First-principles data

| Compound | Space group | Method | Volume in a learned potential, at its own relaxed structure [Å³ per atom] | Formation energy in a learned potential, at its own relaxed structures [eV per atom] | Energy above rivals in a learned potential, at its own relaxed structures [meV per atom] | experimental value |
|---|---|---|---|---|---|---|
| monoclinic RbGaAl2Te5 | Cm | the learned potential PET-MAD, at its own relaxed structure and not DFT's | 34.98 | -0.695 | 29 | - |
| KThAu2Ge2 | P-3m1 | the learned potential PET-MAD, at its own relaxed structure and not DFT's | 25.55 | -0.616 | -18 | - |
| rhombohedral Mg2AlNbO6 | R3 | the learned potential PET-MAD, at its own relaxed structure and not DFT's | 10.05 | -3.044 | 50 | - |
| monoclinic MoRu2Ge5 | C2 | the learned potential PET-MAD, at its own relaxed structure and not DFT's | 15.56 | -0.164 | 92 | - |
| tetragonal Ba4Te5I2 | I4/mmm | the learned potential PET-MAD, at its own relaxed structure and not DFT's | 38.92 | -1.672 | 98 | - |
| tetragonal Li2MoFeAl4 | P4/mmm | the learned potential PET-OMATPES, at its own relaxed structure and not DFT's | 13.92 | -0.143 | 129 | - |
| tetragonal Au2Zn2Sn | I4/mmm | the learned potential PET-MAD, at its own relaxed structure and not DFT's | 18.64 | -0.122 | 73 | - |
| rhombohedral Na2Pd2Sb | R-3m | the learned potential PET-MAD, at its own relaxed structure and not DFT's | 19.75 | -0.392 | 109 | - |
| cubic Li3Al | Pm-3n | the learned potential PET-MAD, at its own relaxed structure and not DFT's | 17.45 | -0.021 | 115 | - |
| rhombohedral CaLa3Zn4Te2 | R-3m | the learned potential PET-MAD, at its own relaxed structure and not DFT's | 27.08 | -0.989 | 18 | - |
| cubic Ce4MgCo6Ge6 | Im-3m | the learned potential PET-OMATPES, at its own relaxed structure and not DFT's | 17.34 | -0.498 | 52 | - |
| PdH2 | Pa-3 | the learned potential PET-MAD, at its own relaxed structure and not DFT's | 7.55 | 0.096 | 152 | - |
| PdBO2 | R-3m | the learned potential PET-MAD, at its own relaxed structure and not DFT's | 8.33 | -1.028 | 721 | - |
| KB2C4 | Amm2 | the learned potential PET-MAD, at its own relaxed structure and not DFT's | 13.27 | -0.066 | 54 | - |
| LiBaBiTe | P4/nmm | the learned potential PET-MAD, at its own relaxed structure and not DFT's | 32.55 | -1.297 | 15 | - |
| Li8BaPd | R3m | the learned potential PET-MAD, at its own relaxed structure and not DFT's | 22.59 | -0.093 | 37 | - |
| ThZrTc3Al | P63mc | the learned potential PET-MAD, at its own relaxed structure and not DFT's | 18.33 | -0.323 | 105 | - |
| orthorhombic K4NaP3 | Imm2 | the learned potential PET-MAD, at its own relaxed structure and not DFT's | 27.89 | -0.329 | 183 | - |
| La2YGe2Cl3 | C2/m | the learned potential PET-MAD, at its own relaxed structure and not DFT's | 26.75 | -1.846 | 54 | - |
| trigonal LiLu2IrTe2 | P-3m1 | the learned potential PET-MAD, at its own relaxed structure and not DFT's | 24.85 | -1.052 | 254 | - |
| triclinic PbAcF5 | P1 | the learned potential PET-MAD, at its own relaxed structure and not DFT's | 16.11 | -3.633 | 106 | - |
| InNb2O2Cl4 | Pmm2 | the learned potential PET-MAD, at its own relaxed structure and not DFT's | 22.97 | -1.788 | 83 | - |
| orthorhombic Tl2BaBr4 | Cmcm | the learned potential PET-MAD, at its own relaxed structure and not DFT's | 37.21 | -1.644 | 23 | - |
| AgZn4Al | Cmmm | the learned potential PET-MAD, at its own relaxed structure and not DFT's | 14.99 | 0.006 | 45 | - |
| orthorhombic LaRhGa2 | Cmcm | the learned potential PET-MAD, at its own relaxed structure and not DFT's | 19.91 | -0.855 | 30 | - |
| rhombohedral Zr2CS | R-3m | the learned potential PET-MAD, at its own relaxed structure and not DFT's | 15.57 | -1.526 | 31 | Zr2CS (P63/mmc): volume 15.12 Å³/atom (diffraction) |
| hexagonal ReBeB4 | P-6m2 | the learned potential PET-MAD, at its own relaxed structure and not DFT's | 8.03 | -0.160 | 121 | - |
| monoclinic La3Ge2I3 | C2/m | the learned potential PET-MAD, at its own relaxed structure and not DFT's | 33.64 | -1.365 | 57 | - |
| tetragonal CaInP | P4/nmm | the learned potential PET-MAD, at its own relaxed structure and not DFT's | 25.93 | -0.862 | 50 | - |
| tetragonal BaPt2P | P4/nmm | the learned potential PET-MAD, at its own relaxed structure and not DFT's | 22.72 | -1.022 | 92 | - |
| cubic ScBe | Pm-3m | the learned potential PET-MAD, at its own relaxed structure and not DFT's | 16.07 | -0.099 | 31 | - |
| orthorhombic Ca4NiN3 | Amm2 | the learned potential PET-OMATPES, at its own relaxed structure and not DFT's | 18.65 | -0.806 | 54 | - |